Calculated properties

With GGA-PBEsol, we obtain for tetragonal YSc₄AlN₆ in P4mm, #99 a cell volume per atom of 11.4 Å³ per atom. Calculations on rhombohedral Mn₂PBr in R3m, #160 with DFT-LDA yield a formation energy of -0.14 eV per atom. Calculations on LuGa3O6 in Cm (+1.2% biaxial strain in the (010) plane) with PBE+D3(BJ) yield a calculated minimum vertical band gap of 1.996 eV. When Si3N4 (P31c) is measured, the optical gap is 5.6 eV (powder, diffuse reflectance edge). Calculations on α-silicon nitride in P31c, #159 with PBE0@PBE yield a calculated VBM–CBM gap of 6.80 eV. Calculations on rhombohedral Al₈AsP₃Sb₄ in R3m, #160 with revPBE yield a calculated VBM–CBM gap of 0.47 eV. With MACE-MPA-0 (machine-learned potential), we obtain for monoclinic Pd₂Ni₂GeSi₃ in Pm, #6 a wavenumber of the lowest-lying optical phonon at the Brillouin zone centre (negative if imaginary) of 94.02 cm^-1. Calculations on hexagonal Zn₂PI in P6̄m2, #187 with GGA-PBEsol yield a wavenumber of the lowest-lying optical phonon at the Brillouin zone centre (negative if imaginary) of 11.27 cm^-1. With r²SCAN+rVV10, we obtain for tetragonal Ca₂SnGeF₈ in P4mm, #99 (at 1 GPa) a volume change of -2.436 %. With PBE+D3(BJ), we obtain for monoclinic ZrSnS₄ in P2/m, #10 (+2% uniaxial strain along [001]) a cell volume per atom of 22.5 Å³ per atom. With GGA-PBEsol, we obtain for cubic TaZn₂ in Fd3̄m, #227 an electronic density of states at the Fermi level N(EF) of 0.363 states/eV per atom. With GGA-PBE, we obtain for rhombohedral Mg₂Zn₃O₅ in R3m, #160 a formation energy of -1.92 eV per atom. Calculations on BaSrZr2O6 in Amm2 with GGA-PBEsol yield a crystallographic density Dx of 5.807 g/cm^3, a mean nearest-neighbor separation of 2.208 angstrom, a length of lattice vector a of 8.309 angstrom, a b-axis lattice constant of 5.878 angstrom, a c of 5.895 angstrom and a minimum Zr–neighbor distance d_min of 2.058 angstrom. With r²SCAN+D3(BJ), we obtain for a nanosheet of Sb₂STe₂ (+0.75% biaxial strain in its plane) a calculated minimum vertical band gap of 0.951 eV. Calculations on trigonal Ge₂As₂Te₅ in P3̄m1, #164 (+1% uniaxial strain along [11-20], other dimensions held) with rev-vdW-DF2 yield an energy difference ΔE with respect to the unstrained lattice of 0.760 meV per atom and an axial stress under uniaxial loading (tensile positive) of 0.912 GPa. Calculations on CoMn in Pmmn with MEAM (force field) yield a cell volume per atom of 11.5 Å³ per atom. With GGA-PBE, we obtain for orthorhombic ErVPdGa₃ in Cmcm, #63 a formation energy of -0.41 eV per atom. With PET-OMAD-S (machine-learned potential), we obtain for Co2NiSi6 in I4/mmm (+2% uniaxial strain along [110]) an energy difference ΔE with respect to the unstrained lattice of 2.604 meV per atom and an axial stress under uniaxial loading (tensile positive) of 3.160 GPa. Calculations on La2ScBiO6 in R3 with GGA-PBEsol yield a calculated minimum vertical band gap of 3.247 eV. With GGA-PBE, we obtain for hexagonal Tl₂VCS in P6̄m2, #187 (spins ferromagnetic) (remark: doubtful) a maximum local spin moment of 0.768 Bohr magnetons. Calculations on orthorhombic AuAg₂Sn₃ in Fmm2, #42 (-1% uniaxial strain along [100]) with PET-OMAD-S (machine-learned potential) yield a cell volume per atom of 21.1 Å³ per atom. Calculations on monoclinic HgZn₄S₃Se₂ in Cm, #8 (+2% biaxial strain in the (0001) plane) with GGA-PBEsol (remark: doubtful: the gap is so narrow that the bands may be inverted) yield a directionally averaged hole effective mass (harmonic mean) of 0.180 m_0. With GGA-PBE, we obtain for ScRh6C2Se2 in Pm a density of electronic states g(E) within roughly 0.4 eV on either side of the Fermi level of 0.601 states/eV per atom. With GGA-PBEsol, we obtain for trigonal MgCdSSe in P3m1, #156 (+3.6% uniaxial strain along [11-20]) a length of lattice vector a of 4.156 angstrom, a c of 6.672 angstrom, a crystallographic density Dx of 4.019 g/cm^3, a mean nearest-neighbor separation of 2.498 angstrom, a min. S–1NN distance of 2.448 angstrom and a d_max from S to its first coordination shell of 2.558 angstrom. With WC, we obtain for tetragonal InLiSe in P4/mmm, #123 (remark: doubtful) a mean Fermi velocity ⟨vF⟩ of 7.420 10⁵ m/s. With GGA-PBE, we obtain for trigonal ScIn₃O₆ in P3̄m1, #164 (-0.8% uniaxial strain along [11-20]) an average lateral strain of 0.317 %. Calculations on tetragonal SnSi₃Ge₄ in P4̄m2, #115 (+1.6% uniaxial strain along [001], other dimensions held) with r2SCAN meta-GGA yield an average electron effective mass of 0.29 m_0. With PET-MAD-S 1.6 (machine-learned potential), we obtain for monoclinic TiSi₂O₆ in C2, #5 (+1.5% biaxial strain in the (001) plane, other dimensions held) a wavenumber of the lowest-lying optical phonon at the Brillouin zone centre (negative if imaginary) of 72.68 cm^-1. With GW (G0W0 from PBEsol), we obtain for tetragonal Al₅GaN₆ in P4/mmm, #123 a calculated VBM–CBM gap of 4.21 eV. Calculations on a sheet of WMoReS6 (+2.4% uniaxial strain in its plane, at right angles to a shortest lattice vector, other dimensions held) with r2SCAN meta-GGA yield a mean nearest-neighbor separation of 2.395 angstrom, a separation of the outermost nuclei along the surface normal of 3.104 angstrom, a min. W–1NN distance of 2.415 angstrom and a d_max from W to its first coordination shell of 2.416 angstrom. With LAK, we obtain for orthorhombic Mn₂FePd₃ in Pmmm, #47 (remark: not the ground state; doubtful: it includes the strain energy of another functional's geometry) a formation energy of -0.23 eV per atom. With r2SCAN meta-GGA, we obtain for cubic ZrCoAs in F4̄3m, #216 (remark: doubtful) an average electron effective mass of 2.25 m_0. Calculations on trigonal Hg₄SSe₂Te in P3m1, #156 with Stillinger-Weber (force field) yield a wavenumber of the lowest-lying optical phonon at the Brillouin zone centre (negative if imaginary) of 29.35 cm^-1.